Y$_2$SSe$_2$ in Immm, (100) plane strained biaxially by +1.5% / DFT-PBEsol / calculated min. direct gap: 1.387 eV
MgBeGe$_2$P$_4$ in I$\bar{4}$, (110)-plane biaxial strain: +2%, cell clamped out of plane / DFT-r2SCAN / calculated min. direct gap: 1.551 eV
MgCd4Se5 in I-4m2 / DFT-HSE06 / calculated min. direct gap: 1.817 eV
K$_2$SrSnTe$_4$ in I$\bar{4}$2m / DFT (LDA) / calculated min. direct gap: 0.938 eV
montroydite (HgO), under +3.38% shear between [100] and [001] / vdW-DF-cx (remark: doubtful: it relaxed to a cell whose proportions differ from the given one's by over 8%) / calculated min. direct gap: 0.926 eV
Ta2O5 in Pmmn / DD-RSH-CAM / calculated min. direct gap: 4.958 eV [measured: Ta2O5 (Amm2): band gap 4.0 eV (powder, diffuse reflectance)]
CaSc$_2$HfO$_6$ in R$\bar{3}$ / DFT-HSE06 / calculated min. direct gap: 6.312 eV
Ga$_7$P$_2$As$_2$Sb$_3$ in I$\bar{4}$m2 / AM05 (remark: doubtful: the gap is so narrow that the bands may be crossed or inverted) / calculated min. direct gap: 0.099 eV
Ag2Al2SSe2Te in C2, (001) in-plane biaxial strain of +0.5% / PBEsol+D3(BJ) / calculated min. direct gap: 1.152 eV
SiBr$_2$Cl in C2/m, at a pressure of 1.5 GPa / r²SCAN+D3(BJ) / calculated min. direct gap: 4.840 eV
zinc-blende BN, (111) plane strained biaxially by +1% / DFT-HSE06 / calculated min. direct gap: 10.41 eV [measured: BN (hexagonal (layered), P63/mmc): smallest direct gap 6.42 eV (film, 300 K, photocurrent excitation spectroscopy)]
In$_4$BAs$_2$PSb$_2$ in Cm, (001) plane strained biaxially by -2.4% / DFT (LDA) (remark: doubtful: the gap is so narrow that the bands may be crossed or inverted) / calculated min. direct gap: 0.134 eV
K2TeBr4I2 in I4/m, +1.5% biaxial strain in the (001) plane / TPSSh / calculated min. direct gap: 2.741 eV
GaAlS$_2$Se in Cm / DFT-HSE06 / calculated min. direct gap: 3.132 eV
GaAl$_2$Sb$_3$ in P3m1 / DFT-PBEsol / calculated min. direct gap: 0.479 eV
Ga$_2$Al$_2$PAs$_3$ in Pmm2 / mTASK / calculated min. direct gap: 2.375 eV
cubic BaF$_2$ in Fm$\bar{3}$m, initial space group C2/m / N12-SX / calculated min. direct gap: 8.983 eV [measured: smallest direct gap 11.0 eV (far-UV reflectance)]
KAgZnSeS in P$\bar{1}$ / DD-r²SCANH / calculated min. direct gap: 3.243 eV
CaO$_3$ in Aea2, (001) plane strained biaxially by +1.5% / PBE0 / calculated min. direct gap: 5.340 eV
In$_5$PAs$_4$ in I$\bar{4}$m2 / r²SCANh / calculated min. direct gap: 0.635 eV
ZrSi$_5$C$_6$ in R3, at the lattice parameters of TiSi$_5$C$_6$ / DFT-HSE06 / calculated min. direct gap: 2.756 eV
MgSc$_2$HfO$_6$ in R$\bar{3}$ / r²SCAN-L / calculated min. direct gap: 4.903 eV
CaAl$_2$O$_4$ in P2$_1$/m / DSH / calculated min. direct gap: 8.755 eV
YAsV$_2$O$_8$ in I$\bar{4}$m2 / DFT-HSE06 / calculated min. direct gap: 4.213 eV / harmonic average of the effective mass of holes over crystal directions: 1.453 m0